Relaxed structures from a DFT study of interstitial Cr in Si3N4 (P63/m)

They can include metastable forms and reference structures, such as a clean host or a free molecule. Learned potentials proposed many of the starting structures, and made any amorphous part.

A periodic cell (CrN48Si36, charge -2, net moment 4 μB), relaxed in DD-RSH-CAM with forces of up to 0.12 eV/Å left:
85
Lattice="3.8028 -6.5866 5.8122 -7.6055 0 5.8122 -3.8028 -6.5866 -5.8122" pbc="T T T"
N -2.36 -4.516 -2.256
N -2.699 -8.737 -2.162
N -6.159 -6.352 -2.158
N -0.823 -6.812 -0.919
N -0.977 -10.975 -0.73
Si -3.515 -9.281 -0.715
N -5.13 -8.556 -0.72
N -8.983 -6.788 -0.732
Si -6.196 -5.377 -0.727
Si -1.786 -5.313 -0.686
N -4.775 -4.359 -0.699
N -1.337 -1.915 -0.714
Cr -3.749 -6.471 0.116
Si -1.493 -7.506 0.65
Si -0.2 -10.409 0.736
N -2.682 -8.924 0.743
N -7.581 -8.784 0.7
Si -5.989 -8.135 0.735
Si -8.974 -7.746 0.706
N -6.09 -6.369 0.716
Si -2.169 -1.504 0.741
N -0.017 -8.714 0.753
Si -3.934 -3.822 0.779
N -3.785 -2.116 0.751
N -2.313 -4.319 0.884
N -8.965 -6.791 2.127
Si -2.372 -11.999 2.188
Si -5.367 -11.66 2.2
N -3.78 -11 2.217
N -0.99 -10.974 2.192
Si -3.529 -9.29 2.179
N -5.115 -8.562 2.167
Si -6.161 -5.401 2.187
Si 1.407 -5.416 2.192
Si -9.166 -5.048 2.17
Si -1.542 -4.999 2.234
N -7.558 -4.394 2.151
N -4.798 -4.342 2.197
N 0.062 -4.341 2.244
Si -7.386 -2.673 2.19
Si 0.263 -2.636 2.203
N -1.308 -1.886 2.209
N -1.289 -6.714 2.288
N -7.502 -8.836 3.527
N -6.195 -11.23 3.644
Si -7.765 -10.514 3.625
Si -0.138 -10.475 3.627
N -2.754 -8.75 3.643
Si -5.953 -8.09 3.622
Si 1.625 -8.093 3.644
Si -8.838 -7.753 3.582
N -6.053 -6.365 3.596
N 1.47 -6.363 3.648
N -6.577 -2.188 3.65
N -3.772 -2.174 3.645
Si -2.176 -1.496 3.645
Si -5.178 -1.165 3.642
N 0.033 -8.758 3.669
Si -1.335 -7.713 3.651
N -2.402 -4.575 3.701
Si -3.993 -3.9 3.67
Si -5.375 -11.649 5.098
N -3.782 -10.956 5.096
Si -3.575 -9.231 5.095
N -5.158 -8.534 5.096
N -1.414 -6.781 5.124
Si -6.315 -5.451 5.082
Si 1.433 -5.419 5.094
Si -1.563 -5.062 5.115
N -7.668 -4.412 5.109
N -4.839 -4.405 5.098
N 0.032 -4.403 5.091
Si -7.413 -2.735 5.101
N -6.214 -11.18 6.524
Si -6.038 -8.078 6.549
Si -4.005 -3.923 6.536
N -6.567 -2.176 6.534
N -2.769 -8.751 6.553
Si -1.381 -7.719 6.556
N -6.136 -6.354 6.563
N 1.458 -6.356 6.552
N -2.398 -4.604 6.566
N -5.15 -8.528 7.992
N -1.415 -6.794 8.013
N -4.779 -4.417 7.998

A periodic cell (CrN48Si36, charge -4), relaxed in DD-RSH-CAM with forces of up to 0.18 eV/Å left:
85
Lattice="3.8028 -6.5866 5.8122 -7.6055 0 5.8122 -3.8028 -6.5866 -5.8122" pbc="T T T"
N -2.811 -8.778 -2.188
N -6.171 -6.349 -2.163
N -2.673 -4.602 -2.187
N -5.218 -8.602 -0.755
Si -1.695 -5.024 -0.815
N -1.066 -11.02 -0.722
Si -3.625 -9.257 -0.741
N -9.031 -6.802 -0.715
N -1.478 -6.79 -0.736
Si -6.199 -5.42 -0.659
N -4.91 -4.281 -0.712
N -1.422 -1.851 -0.729
Si -0.263 -10.478 0.718
N -2.84 -8.756 0.728
N -0.057 -8.76 0.745
N -7.622 -8.731 0.729
Si -6.008 -8.105 0.742
Si -9.025 -7.737 0.742
Si -1.433 -7.727 0.716
N -5.894 -6.399 0.69
N -2.498 -4.615 0.705
Si -4.04 -3.854 0.726
N -3.838 -2.137 0.707
Si -2.249 -1.474 0.718
N -5.276 -8.711 2.15
Si -1.622 -5.042 2.136
N -0.013 -4.398 2.135
Si -2.463 -11.993 2.198
Si -5.429 -11.657 2.196
N -3.846 -10.991 2.201
N -1.121 -10.92 2.159
Si -3.675 -9.264 2.192
N -9.083 -6.799 2.196
N -1.477 -6.772 2.169
N -7.805 -4.348 2.192
N -4.787 -4.285 2.173
Si -7.483 -2.734 2.208
Si 0.189 -2.677 2.164
N -1.401 -1.948 2.164
Si -9.307 -5.038 2.253
Si -5.687 -5.789 2.425
Si -7.83 -10.558 3.64
Si -0.354 -10.395 3.628
N -2.817 -8.838 3.643
N -0.088 -8.696 3.632
Si 1.527 -8.056 3.627
Si -6.055 -7.888 3.641
Si -8.918 -7.805 3.635
Si -1.504 -7.709 3.63
N -4.624 -6.608 3.637
N 1.358 -6.33 3.613
Cr -7.524 -5.904 3.626
N -2.381 -4.534 3.614
Si -3.988 -3.868 3.63
N -6.639 -2.147 3.632
N -3.813 -2.139 3.621
Si -2.225 -1.49 3.631
Si -5.234 -1.159 3.637
N -6.273 -11.305 3.655
N -7.63 -8.912 3.652
Si -5.692 -5.787 4.841
N -7.814 -4.309 5.035
Si -5.43 -11.663 5.128
N -3.827 -11.027 5.113
Si -3.675 -9.292 5.108
N -5.286 -8.729 5.13
N -1.486 -6.77 5.089
Si 1.337 -5.42 5.08
Si -1.632 -5.044 5.082
N -0.034 -4.387 5.106
N -4.753 -4.303 5.105
Si -7.472 -2.705 5.06
N -6.345 -11.266 6.546
Si -6.036 -8.117 6.536
Si -1.46 -7.742 6.537
Si -4.01 -3.859 6.55
N -6.637 -2.156 6.526
N -2.86 -8.748 6.552
N -5.971 -6.403 6.553
N 1.362 -6.345 6.556
N -2.445 -4.617 6.553
Si -6.204 -5.426 7.918
N -5.252 -8.535 8.028
N -1.444 -6.795 7.988
N -4.826 -4.397 7.983

A periodic cell (CrN48Si36, charge -2, net moment 2 μB), relaxed in DD-RSH-CAM:
85
Lattice="3.8028 -6.5866 5.8122 -7.6055 0 5.8122 -3.8028 -6.5866 -5.8122" pbc="T T T"
N -2.662 -8.788 -2.263
N -6.152 -6.356 -2.17
N -2.378 -4.583 -2.238
N -0.774 -6.829 -0.992
N -0.969 -10.968 -0.725
Si -3.475 -9.071 -0.725
N -5.172 -8.554 -0.727
N -8.988 -6.791 -0.744
Si -6.176 -5.398 -0.725
Si -1.713 -5.349 -0.713
N -4.768 -4.374 -0.698
N -1.359 -1.925 -0.715
Cr -3.507 -6.464 0.37
Si -1.387 -7.535 0.62
Si -0.185 -10.427 0.733
N -7.593 -8.789 0.696
N 0.004 -8.727 0.742
Si -5.997 -8.138 0.733
Si -8.983 -7.757 0.684
N -6.072 -6.373 0.725
N -3.788 -2.107 0.742
Si -2.18 -1.469 0.732
N -2.716 -8.785 0.822
Si -3.992 -3.803 0.786
N -2.461 -4.514 0.875
N -8.956 -6.796 2.094
Si -2.374 -11.988 2.189
Si -5.364 -11.646 2.201
N -3.775 -10.988 2.23
N -0.987 -10.966 2.188
Si -3.536 -9.274 2.222
N -5.127 -8.569 2.176
Si -6.173 -5.407 2.189
Si 1.393 -5.418 2.188
Si -9.169 -5.068 2.169
Si -1.568 -5.041 2.239
N -7.571 -4.395 2.164
N 0.024 -4.366 2.196
N -4.835 -4.322 2.208
Si -7.386 -2.674 2.194
Si 0.25 -2.664 2.163
N -1.336 -1.923 2.184
N -1.309 -6.744 2.293
N -7.498 -8.85 3.51
Si -8.846 -7.779 3.533
N -6.192 -11.229 3.648
Si -7.767 -10.521 3.62
Si -0.136 -10.486 3.633
Si -5.959 -8.098 3.625
Si 1.612 -8.076 3.646
N -6.036 -6.37 3.594
N -6.588 -2.185 3.648
N -3.787 -2.175 3.634
Si -2.19 -1.504 3.636
Si -5.187 -1.163 3.633
N 0.032 -8.766 3.672
N -2.756 -8.743 3.687
Si -1.339 -7.712 3.674
N 1.444 -6.346 3.656
N -2.405 -4.574 3.699
Si -4.001 -3.9 3.672
Si -5.366 -11.654 5.096
N -3.769 -10.971 5.111
Si -3.576 -9.244 5.113
N -5.159 -8.549 5.103
N -1.382 -6.742 5.132
Si -6.318 -5.462 5.077
Si 1.404 -5.361 5.092
Si -1.522 -4.998 5.118
N -7.679 -4.415 5.114
N -4.847 -4.409 5.1
N 0.055 -4.291 5.101
Si -7.425 -2.729 5.089
N -6.206 -11.183 6.526
Si -6.02 -8.084 6.55
N 1.445 -6.33 6.543
Si -4.006 -3.929 6.535
N -6.581 -2.18 6.503
N -2.768 -8.745 6.56
Si -1.382 -7.696 6.556
N -6.151 -6.363 6.561
N -2.392 -4.589 6.569
N -5.155 -8.53 8.002
N -1.416 -6.783 8.014
N -4.782 -4.439 7.994

A periodic cell (CrN48Si36, charge -2, net moment 4 μB), relaxed in DD-RSH-CAM with forces of up to 0.16 eV/Å left:
85
Lattice="3.8028 -6.5866 5.8122 -7.6055 0 5.8122 -3.8028 -6.5866 -5.8122" pbc="T T T"
N -2.72 -8.751 -2.208
N -6.153 -6.342 -2.168
N -2.417 -4.687 -2.156
Si -3.934 -3.917 -2.16
N -0.918 -6.889 -0.979
N -0.965 -10.967 -0.729
Si -3.513 -9.231 -0.741
N -5.139 -8.555 -0.739
N -8.988 -6.792 -0.74
Si -6.181 -5.379 -0.729
N -4.822 -4.309 -0.702
N -1.334 -1.912 -0.722
Si -1.745 -5.377 -0.507
Si -0.179 -10.413 0.739
N -7.586 -8.79 0.681
N -2.715 -8.708 0.707
Si -6.002 -8.142 0.714
Si -8.982 -7.76 0.683
Si -1.323 -7.448 0.652
Cr -3.77 -6.513 0.708
N -6.087 -6.371 0.72
N -3.828 -2.063 0.747
Si -2.188 -1.519 0.732
N 0.021 -8.713 0.752
N -2.361 -4.188 0.835
Si -3.991 -3.762 0.753
N -8.948 -6.815 2.101
Si -1.54 -5.069 2.086
Si -2.36 -11.989 2.176
Si -5.347 -11.626 2.185
N -3.752 -10.96 2.18
N -0.988 -10.947 2.188
Si -3.505 -9.245 2.163
N -5.11 -8.546 2.155
Si -6.193 -5.399 2.194
Si 1.41 -5.416 2.177
Si -9.192 -5.091 2.226
N -7.591 -4.399 2.174
N 0.053 -4.367 2.204
N -4.822 -4.339 2.183
Si -7.39 -2.681 2.197
Si 0.235 -2.662 2.175
N -1.314 -1.879 2.194
N -1.345 -6.792 2.324
N -7.494 -8.862 3.493
Si -8.854 -7.81 3.524
N -6.171 -11.219 3.647
Si -7.75 -10.533 3.617
Si -5.958 -8.098 3.619
Si 1.626 -8.083 3.648
N -6.069 -6.372 3.601
N 1.457 -6.354 3.641
N -2.378 -4.587 3.624
Si -3.961 -3.903 3.636
N -6.574 -2.187 3.643
N -3.771 -2.169 3.627
Si -2.176 -1.489 3.627
Si -5.18 -1.16 3.633
N -2.756 -8.764 3.655
N 0.053 -8.782 3.683
Si -1.334 -7.754 3.7
Si -5.372 -11.656 5.115
N -3.783 -10.973 5.11
Si -3.573 -9.253 5.098
N -5.152 -8.55 5.088
N -1.416 -6.756 5.122
Si -6.268 -5.429 5.077
Si 1.434 -5.405 5.092
Si -1.55 -5.032 5.063
N -7.636 -4.423 5.104
N -4.799 -4.416 5.076
N 0.053 -4.363 5.096
Si -7.415 -2.745 5.09
Si -6.002 -8.083 6.545
N -6.131 -6.363 6.547
N 1.46 -6.352 6.544
N -2.376 -4.582 6.541
Si -3.988 -3.929 6.522
N -6.572 -2.187 6.521
N -6.213 -11.194 6.555
N -2.783 -8.741 6.559
Si -1.411 -7.674 6.562
N -5.153 -8.538 8.002
N -1.423 -6.762 8.02
N -4.764 -4.438 7.985

A periodic cell (CrN48Si36, charge -4, net moment 2 μB), relaxed in DD-RSH-CAM with forces of up to 0.20 eV/Å left:
85
Lattice="3.8028 -6.5866 5.8122 -7.6055 0 5.8122 -3.8028 -6.5866 -5.8122" pbc="T T T"
N -2.786 -8.767 -2.182
Si -6.006 -8.062 -2.171
N -6.137 -6.324 -2.187
N -2.433 -4.609 -2.196
N -4.816 -4.409 -0.751
N -1.031 -10.992 -0.746
Si -3.602 -9.261 -0.738
N -5.152 -8.511 -0.719
N -1.44 -6.761 -0.743
Si -6.243 -5.402 -0.733
Si -1.552 -5 -0.736
N -8.83 -6.752 -0.636
N -1.532 -2.107 -0.59
N -0.083 -8.771 0.629
Si -0.22 -10.485 0.705
N -2.813 -8.74 0.721
Si -6.029 -8.08 0.706
Si -8.98 -7.742 0.735
Si -1.422 -7.707 0.702
N -6.204 -6.363 0.71
N -2.415 -4.619 0.71
Si -4.002 -3.933 0.711
N -7.592 -8.798 0.752
N -3.854 -2.216 0.762
Si -2.27 -1.538 0.78
Si -5.353 -11.684 2.146
N -4.736 -4.553 2.1
N -7.612 -4.346 2.137
Si 0.214 -2.661 2.129
Si -2.43 -11.999 2.17
N -1.024 -10.974 2.155
N -3.795 -10.932 2.187
Si -3.608 -9.225 2.181
N -5.19 -8.523 2.161
N -9.019 -6.773 2.196
N -1.422 -6.779 2.164
Si -6.24 -5.371 2.156
Si 1.359 -5.439 2.166
Si -9.167 -5.021 2.161
Si -1.637 -5.032 2.205
N -0.012 -4.386 2.184
N -1.357 -1.929 2.209
Si -7.368 -2.52 2.374
N -6.255 -11.288 3.623
Si -7.813 -10.492 3.619
Si -0.21 -10.486 3.617
N -7.613 -8.773 3.608
N -0.009 -8.786 3.608
N -2.805 -8.722 3.619
Si 1.699 -8.251 3.618
Si -6.033 -8.051 3.596
Si -9.006 -7.723 3.626
Si -1.368 -7.739 3.615
N 1.464 -6.392 3.618
N -6.228 -6.344 3.613
N -2.472 -4.558 3.625
Si -4.309 -3.708 3.619
N -5.924 -2.921 3.603
Si -5.398 -1.189 3.628
N -3.753 -2.074 3.654
Si -7.348 -2.524 4.859
N -5.216 -8.531 5.021
N -1.393 -6.779 5.047
Si -1.632 -5.05 5.034
Si -5.366 -11.685 5.104
N -3.811 -10.929 5.057
Si -3.61 -9.211 5.105
Si -6.237 -5.373 5.076
Si 1.367 -5.449 5.069
N -4.736 -4.539 5.15
N -0.007 -4.39 5.083
N -7.598 -4.342 5.077
N -6.262 -11.215 6.518
N -2.801 -8.727 6.511
Si -6.091 -8.104 6.467
Si -1.4 -7.738 6.524
N -6.254 -6.373 6.515
N 1.424 -6.367 6.538
N -2.39 -4.592 6.538
Si -3.99 -3.931 6.535
N -6.552 -2.187 6.54
N -5.362 -8.708 7.819
N -1.227 -6.749 7.895
N -4.812 -4.431 7.992
Cr -3.862 -7.102 9.444

A periodic cell (CrN48Si36, charge -4, net moment 4 μB), relaxed in DD-RSH-CAM with forces of up to 0.14 eV/Å left:
85
Lattice="3.8028 -6.5866 5.8122 -7.6055 0 5.8122 -3.8028 -6.5866 -5.8122" pbc="T T T"
N -2.789 -8.774 -2.184
N -6.122 -6.329 -2.192
N -2.431 -4.608 -2.2
N -1.015 -11.013 -0.752
N -4.808 -4.42 -0.752
Si -3.6 -9.262 -0.739
N -5.145 -8.516 -0.726
N -8.852 -6.757 -0.664
N -1.448 -6.772 -0.745
Si -6.233 -5.412 -0.733
Si -1.544 -5.01 -0.743
N -1.553 -2.041 -0.673
N -0.08 -8.773 0.639
Si -0.209 -10.489 0.703
N -7.594 -8.8 0.745
N -2.814 -8.747 0.727
Si -6.03 -8.088 0.701
Si -8.998 -7.755 0.717
Si -1.425 -7.713 0.705
N -6.195 -6.375 0.704
N -2.396 -4.605 0.704
Si -3.992 -3.941 0.709
Si -2.273 -1.535 0.747
N -3.856 -2.22 0.754
N -1.017 -10.986 2.148
N -4.707 -4.588 2.09
N -7.609 -4.382 2.113
Si 0.225 -2.662 2.107
Si -2.426 -12.005 2.169
Si -5.341 -11.682 2.153
N -3.783 -10.936 2.186
Si -3.617 -9.228 2.187
N -5.198 -8.532 2.166
N -9.031 -6.785 2.184
N -1.432 -6.781 2.167
Si -6.228 -5.379 2.156
Si 1.361 -5.433 2.156
Si -9.164 -5.038 2.159
Si -1.627 -5.03 2.201
N -0.004 -4.388 2.19
N -1.354 -1.934 2.172
Si -7.417 -2.563 2.479
N -6.218 -11.236 3.624
Si -7.801 -10.482 3.615
Si -0.214 -10.503 3.613
N -7.617 -8.77 3.612
N -0.07 -8.791 3.604
N -2.838 -8.716 3.635
Si 1.577 -8.219 3.612
Si -6.03 -8.061 3.612
Si -9.014 -7.728 3.618
Si -1.417 -7.732 3.625
N -6.217 -6.356 3.616
N 1.443 -6.401 3.617
N -2.449 -4.564 3.624
Si -4.297 -3.719 3.607
N -5.874 -2.946 3.555
Si -2.182 -1.48 3.625
Si -5.374 -1.242 3.621
N -3.722 -2.086 3.654
Si -7.39 -2.545 4.735
Si -1.63 -5.052 5.04
Si -5.347 -11.676 5.102
N -3.793 -10.932 5.06
Si -3.613 -9.211 5.141
N -5.226 -8.545 5.055
N -1.404 -6.783 5.064
Si -6.227 -5.37 5.069
Si 1.36 -5.444 5.075
N -4.72 -4.548 5.146
N -7.593 -4.364 5.087
N -0.003 -4.391 5.083
N -6.246 -11.204 6.516
Si -6.09 -8.095 6.495
Si -1.418 -7.749 6.547
N -6.246 -6.371 6.517
N 1.417 -6.366 6.533
N -2.38 -4.591 6.544
Si -3.984 -3.933 6.531
N -6.557 -2.192 6.524
N -2.835 -8.707 6.555
N -5.372 -8.648 7.893
N -1.228 -6.756 7.922
N -4.798 -4.444 7.996
Cr -3.827 -6.798 9.561

A periodic cell (CrN48Si36, charge -1, net moment 5 μB), relaxed in DD-RSH-CAM with forces of up to 0.11 eV/Å left:
85
Lattice="3.8028 -6.5866 5.8122 -7.6055 0 5.8122 -3.8028 -6.5866 -5.8122" pbc="T T T"
N -2.807 -8.776 -2.194
N -6.203 -6.372 -2.178
N -2.432 -4.651 -2.206
N -1.016 -11.013 -0.731
Si -3.587 -9.256 -0.727
N -5.16 -8.504 -0.71
N -9.041 -6.795 -0.725
N -1.408 -6.792 -0.726
Si -6.232 -5.422 -0.735
Si -1.584 -5.041 -0.739
N -4.835 -4.411 -0.731
N -1.357 -1.926 -0.734
N -2.379 -4.422 0.617
Si -0.204 -10.517 0.711
N -7.625 -8.79 0.721
N -2.735 -8.794 0.719
N 0.038 -8.824 0.665
Si -6.046 -8.109 0.713
Si -9.019 -7.762 0.724
Si -1.315 -7.756 0.729
N -6.229 -6.367 0.734
Si -3.999 -3.87 0.697
N -3.827 -2.154 0.72
Si -2.217 -1.518 0.722
Si -2.42 -12.019 2.178
Si -5.401 -11.644 2.184
N -3.805 -10.979 2.19
N -1.012 -11.003 2.171
Si -3.556 -9.274 2.174
N -5.188 -8.565 2.174
N -1.002 -6.875 2.167
N -9.023 -6.804 2.17
Cr -3.956 -6.61 2.223
Si -6.275 -5.38 2.172
Si 1.264 -5.44 2.173
Si -1.876 -5.26 2.179
Si -9.216 -5.084 2.166
N -7.641 -4.366 2.163
N -0.115 -4.433 2.173
N -4.856 -4.338 2.176
Si -7.41 -2.651 2.172
Si 0.154 -2.747 2.176
N -1.38 -1.93 2.176
N -6.241 -11.192 3.631
Si -7.847 -10.515 3.618
Si -0.2 -10.518 3.632
N -7.633 -8.79 3.616
N -2.735 -8.801 3.634
Si -6.052 -8.12 3.634
Si 1.595 -8.088 3.633
Si -9.021 -7.747 3.631
Si -1.318 -7.748 3.615
N -6.208 -6.374 3.609
N 1.417 -6.372 3.644
N -6.601 -2.164 3.624
N -3.82 -2.151 3.635
Si -2.211 -1.519 3.631
Si -5.204 -1.141 3.624
N 0.034 -8.822 3.676
N -2.368 -4.389 3.732
Si -3.993 -3.864 3.654
N -7.592 -4.387 5.039
Si -5.406 -11.657 5.079
N -3.816 -10.976 5.084
Si -3.586 -9.26 5.073
N -5.172 -8.548 5.062
N -1.419 -6.765 5.063
Si -6.22 -5.421 5.077
Si 1.377 -5.43 5.087
Si -1.59 -5.016 5.091
N -4.83 -4.395 5.08
N 0.012 -4.378 5.121
Si -7.405 -2.672 5.082
N -6.235 -11.228 6.529
N -2.801 -8.742 6.529
Si -6.008 -8.094 6.525
Si -1.4 -7.709 6.521
N -6.172 -6.376 6.509
N 1.403 -6.374 6.54
Si -4.036 -3.928 6.548
N -6.608 -2.2 6.545
N -2.436 -4.606 6.564
N -5.183 -8.534 7.984
N -1.437 -6.779 7.988
N -4.871 -4.423 7.988

A periodic cell (CrN48Si36, charge -4, net moment 4 μB), relaxed in HSE06 with forces of up to 0.13 eV/Å left:
85
Lattice="3.8028 -6.5866 5.8122 -7.6055 0 5.8122 -3.8028 -6.5866 -5.8122" pbc="T T T"
N -2.785 -8.772 -2.189
N -6.118 -6.333 -2.19
N -2.437 -4.608 -2.201
N -1.027 -11.007 -0.752
N -4.816 -4.417 -0.75
Si -3.591 -9.265 -0.74
N -5.139 -8.52 -0.724
N -8.841 -6.751 -0.667
N -1.447 -6.762 -0.745
Si -6.239 -5.415 -0.732
Si -1.546 -4.998 -0.744
N -1.552 -2.066 -0.665
N -0.083 -8.771 0.636
Si -0.219 -10.487 0.702
N -7.595 -8.802 0.746
N -2.81 -8.744 0.729
Si -6.028 -8.091 0.702
Si -8.993 -7.749 0.713
Si -1.423 -7.704 0.706
N -6.202 -6.377 0.706
N -2.398 -4.599 0.705
Si -3.998 -3.944 0.71
N -3.861 -2.223 0.758
Si -2.272 -1.544 0.751
N -1.023 -10.985 2.148
N -4.704 -4.599 2.095
N -7.613 -4.373 2.112
Si 0.229 -2.664 2.104
Si -2.429 -12.01 2.168
Si -5.342 -11.675 2.156
N -3.781 -10.934 2.188
Si -3.611 -9.225 2.192
N -5.194 -8.534 2.166
N -9.03 -6.78 2.181
N -1.431 -6.772 2.17
Si -6.233 -5.379 2.158
Si 1.36 -5.441 2.154
Si -9.17 -5.031 2.156
Si -1.632 -5.022 2.203
N -0.003 -4.39 2.192
N -1.351 -1.94 2.175
Si -7.409 -2.554 2.47
N -6.223 -11.234 3.623
Si -7.808 -10.49 3.615
Si -0.219 -10.501 3.613
N -7.618 -8.774 3.61
N -0.063 -8.788 3.603
N -2.833 -8.71 3.643
Si 1.595 -8.227 3.61
Si -6.032 -8.064 3.609
Si -9.009 -7.721 3.618
Si -1.409 -7.727 3.626
N -6.23 -6.358 3.616
N 1.455 -6.414 3.615
N -2.458 -4.552 3.626
Si -4.288 -3.724 3.609
N -5.882 -2.945 3.554
Si -2.178 -1.484 3.628
Si -5.376 -1.23 3.619
N -3.723 -2.085 3.658
Si -7.381 -2.524 4.75
Si -1.631 -5.044 5.041
Si -5.353 -11.671 5.099
N -3.795 -10.928 5.061
Si -3.613 -9.207 5.145
N -5.225 -8.547 5.05
N -1.402 -6.776 5.064
Si 1.363 -5.454 5.075
Si -6.233 -5.369 5.067
N -4.717 -4.559 5.143
N -7.593 -4.352 5.086
N 0 -4.395 5.081
N -6.257 -11.206 6.512
Si -6.091 -8.102 6.489
Si -1.414 -7.739 6.548
N -6.253 -6.376 6.514
N 1.423 -6.376 6.533
N -2.38 -4.583 6.546
Si -3.989 -3.935 6.53
N -6.559 -2.184 6.513
N -2.84 -8.692 6.566
N -5.37 -8.667 7.881
N -1.211 -6.748 7.922
N -4.805 -4.447 7.992
Cr -3.821 -6.868 9.559

A periodic cell (CrN48Si36, charge -2, net moment 4 μB), relaxed in HSE06 with forces of up to 0.12 eV/Å left:
85
Lattice="3.8028 -6.5866 5.8122 -7.6055 0 5.8122 -3.8028 -6.5866 -5.8122" pbc="T T T"
N -2.711 -8.749 -2.205
N -6.158 -6.346 -2.171
N -2.423 -4.685 -2.16
Si -3.941 -3.916 -2.166
N -0.914 -6.878 -0.97
N -0.973 -10.965 -0.728
Si -3.508 -9.229 -0.741
N -5.134 -8.555 -0.741
N -8.988 -6.789 -0.739
Si -6.182 -5.386 -0.733
N -4.828 -4.308 -0.71
N -1.327 -1.913 -0.723
Si -1.768 -5.369 -0.517
Si -0.184 -10.411 0.737
N -7.582 -8.789 0.68
N -2.711 -8.692 0.708
Si -5.989 -8.145 0.715
Si -8.979 -7.76 0.682
Si -1.323 -7.445 0.66
Cr -3.736 -6.471 0.68
N -6.064 -6.374 0.718
Si -3.995 -3.772 0.75
N -3.829 -2.068 0.746
Si -2.185 -1.532 0.732
N 0.02 -8.714 0.753
N -2.348 -4.166 0.828
N -8.949 -6.813 2.099
Si -1.551 -5.068 2.085
Si -2.365 -11.994 2.173
Si -5.349 -11.619 2.186
N -3.752 -10.956 2.178
N -0.996 -10.945 2.184
Si -3.498 -9.238 2.163
N -5.107 -8.554 2.157
Si -6.187 -5.406 2.193
Si 1.403 -5.422 2.18
Si -9.192 -5.089 2.225
N -7.587 -4.405 2.174
N 0.047 -4.368 2.205
N -4.828 -4.331 2.186
Si -7.382 -2.686 2.197
Si 0.241 -2.662 2.176
N -1.307 -1.878 2.197
N -1.321 -6.787 2.33
N -7.496 -8.858 3.494
Si -8.852 -7.801 3.525
N -6.175 -11.215 3.649
Si -7.758 -10.531 3.617
Si -5.954 -8.104 3.618
Si 1.632 -8.09 3.647
N -6.067 -6.378 3.6
N 1.458 -6.361 3.644
N -2.388 -4.584 3.625
Si -3.973 -3.903 3.642
N -6.571 -2.195 3.647
N -3.773 -2.169 3.628
Si -2.176 -1.493 3.628
Si -5.181 -1.158 3.633
N -2.75 -8.76 3.657
N 0.056 -8.783 3.685
Si -1.327 -7.752 3.705
Si -5.374 -11.652 5.116
N -3.782 -10.975 5.111
Si -3.569 -9.256 5.097
N -5.15 -8.555 5.087
N -1.417 -6.753 5.126
Si -6.285 -5.441 5.077
Si 1.43 -5.412 5.094
Si -1.555 -5.027 5.063
N -7.657 -4.433 5.111
N -4.817 -4.416 5.079
N 0.051 -4.362 5.097
Si -7.412 -2.754 5.094
Si -6 -8.092 6.545
N -6.133 -6.37 6.55
N 1.459 -6.361 6.544
N -2.381 -4.577 6.541
Si -3.997 -3.929 6.521
N -6.563 -2.195 6.522
N -6.215 -11.19 6.556
N -2.781 -8.742 6.557
Si -1.411 -7.673 6.565
N -5.148 -8.547 8.001
N -1.427 -6.757 8.022
N -4.771 -4.438 7.986

A periodic cell (CrN48Si36, charge -3, net moment 3 μB), relaxed in HSE06 with forces of up to 0.23 eV/Å left:
85
Lattice="3.8028 -6.5866 5.8122 -7.6055 0 5.8122 -3.8028 -6.5866 -5.8122" pbc="T T T"
N -2.859 -8.804 -2.188
Si -1.441 -7.798 -2.181
N -6.152 -6.349 -2.158
N -2.641 -4.65 -2.186
N -1.085 -10.969 -0.739
Si -3.647 -9.283 -0.726
N -5.234 -8.621 -0.749
N -9.077 -6.794 -0.72
N -1.563 -6.794 -0.74
Si -6.184 -5.424 -0.657
Si -1.739 -5.031 -0.741
N -4.899 -4.279 -0.712
N -1.42 -1.88 -0.731
Si -0.293 -10.45 0.708
N -2.85 -8.774 0.735
N -7.635 -8.697 0.733
N -0.063 -8.735 0.736
Si -6.01 -8.112 0.742
Si -9.062 -7.735 0.733
Si -1.461 -7.728 0.718
N -5.842 -6.405 0.698
N -2.516 -4.604 0.737
Si -4.053 -3.824 0.727
N -3.843 -2.117 0.709
Si -2.245 -1.473 0.716
N -0.012 -4.424 2.124
Si -2.457 -11.997 2.198
Si -5.444 -11.645 2.198
N -3.85 -11.005 2.207
N -1.115 -10.918 2.159
Si -3.673 -9.281 2.201
N -5.281 -8.715 2.163
N -9.173 -6.802 2.193
N -1.489 -6.779 2.171
Si -9.353 -5.04 2.176
Si -1.625 -5.05 2.16
N -7.818 -4.394 2.186
N -4.779 -4.268 2.181
Si -7.481 -2.762 2.199
Si 0.169 -2.705 2.151
N -1.409 -1.96 2.161
Si -5.532 -5.833 2.398
N -6.29 -11.248 3.647
Si -7.84 -10.468 3.638
Si -0.33 -10.413 3.625
N -2.806 -8.863 3.645
N -7.662 -8.796 3.649
N -0.076 -8.709 3.63
Si 1.535 -8.067 3.625
Si -6.02 -7.875 3.643
Si -1.504 -7.72 3.633
N -4.502 -6.62 3.637
N 1.382 -6.339 3.606
Cr -7.365 -5.787 3.627
N -2.38 -4.516 3.621
Si -3.978 -3.832 3.635
N -6.642 -2.19 3.63
N -3.823 -2.115 3.623
Si -2.223 -1.491 3.631
Si -5.259 -1.157 3.635
Si -5.536 -5.83 4.873
N -7.826 -4.356 5.035
Si -5.444 -11.65 5.103
N -3.827 -11.044 5.124
Si -3.665 -9.31 5.105
N -5.283 -8.738 5.119
N -1.5 -6.775 5.09
Si 1.346 -5.419 5.071
Si -1.643 -5.047 5.089
N -0.04 -4.407 5.108
N -4.736 -4.287 5.11
Si -7.478 -2.734 5.061
N -6.371 -11.243 6.514
Si -6.029 -8.131 6.536
Si -1.473 -7.734 6.542
N 1.387 -6.343 6.549
N -6.643 -2.193 6.517
N -2.857 -8.772 6.555
N -5.899 -6.41 6.555
N -2.452 -4.601 6.556
Si -4.008 -3.827 6.559
Si -6.181 -5.424 7.92
N -5.254 -8.576 8.025
N -1.481 -6.788 7.994
N -4.836 -4.346 7.989
